Ga2SeS, neutral Ga-on-Se antisite in a sheet, 32-atom cell by PBEsol (remark: doubtful) -> total spin magnetic moment of the cell 0.998 μB
cubic PdSe2 (010) surface, film 12.5 angstroms in thickness by r2SCAN -> work function φ 5.05 eV [experiment: PdSe2 (puckered pentagonal layered, Pbca): work function 4.88 eV (film, 20 layers, Kelvin probe force microscopy)]
AgAu (11-20) surface [P-6m2], film 7.3 angstroms in thickness by PBE (remark: doubtful) -> electronic density of states near the Fermi level (within about 0.2 eV) 0.280 states/eV per atom
Cl6ScY [R3], nanosheet, 1L by PBE+D3(BJ) -> E_vac − E_CBM 4.08 eV